Calculated properties

Au2ZnSnS3Se (P1) by HSE06 -> mean electron effective mass 0.44 electron masses
β-Si3N4 (P63/m, No. 176) by PBEsol (remark: without LO-TO splitting) -> highest zone-center phonon frequency 1040 cm⁻¹ [experimental value: highest zone-centre phonon 1047 cm⁻¹ (Raman)]